| Crystal | Space group | experiment | Theory | Calculated smallest direct gap [eV] |
|---|---|---|---|---|
| ordered Cd0.5Zn0.5Se | P-4m2 | Cd0.5Zn0.5Se (alloy, F-43m): band gap = 2.1 eV (experimental value quoted from Adachi's 2009 compilation) | DFT (PBE) | 0.692 |